Calculated properties

According to Tersoff (force field), SiC (space group P3m1) (at 7.5 GPa) has a volume per atom of 9.8 Å³/atom. In the lab, SiC (24-layer polytype, R3m) at ambient pressure shows a volume of 10.37 Å³/atom (diffraction).
At the DFT (PBEsol) level, B2 RuSc ((001) in-plane biaxial strain of -0.5%) shows a volume per atom of 15.8 Å³/atom. Measurements on unstrained RuSc (Pm-3m) find a volume of 16.43 Å³/atom (diffraction).
At the DFT (PBEsol) level, NbHf$_2$CN$_2$ (space group P3m1, no. 156) shows a volume per atom of 11.4 Å³/atom.
According to LAK, B3 BeTe (under 2 GPa) has a volume per atom of 22.6 Å³/atom.
At the r2SCAN meta-GGA level, GaCaO (space group P4/nmm, no. 129) shows a volume per atom of 16.5 Å³/atom.
According to DFT (PBE), rock-salt BaO has a volume per atom of 21.6 Å³/atom.
At the PET-OMat-S (machine-learned potential) level, B2 ZnLa shows a volume per atom of 26.6 Å³/atom. In experiments on it, the volume is 26.37 Å³/atom (diffraction).
At the DFT (PBE) level, B3 ZnO ((001) in-plane biaxial strain of -1.2%) shows a volume per atom of 12.2 Å³/atom. Experiment gives unstrained ZnO (P63mc) a volume of 11.90 Å³/atom (298 K, diffraction).
According to revTPSS, ordered AlP$_{0.5}$Sb$_{0.5}$ (space group P$\bar{4}$m2, no. 115) has a volume per atom of 24.7 Å³/atom.
According to DFT (PBEsol), Ni$_2$Lu Laves phase (space group Fd$\bar{3}$m, no. 227) has a volume per atom of 14.1 Å³/atom. Experimentally, Ni2Lu (Fd-3m) has a volume of 14.81 Å³/atom (diffraction).
At the LAK level, ZnCd$_2$Te$_3$ (space group I$\bar{4}$m2, no. 119) shows a volume per atom of 35.0 Å³/atom.
According to DFT (PBE), tetragonal SiS$_2$ (space group I$\bar{4}$2d, no. 122) ((001) in-plane biaxial strain of -4.5%) has a volume per atom of 22.2 Å³/atom. When unstrained SiS2 (I-42d) is measured, the volume is 21.34 Å³/atom (diffraction).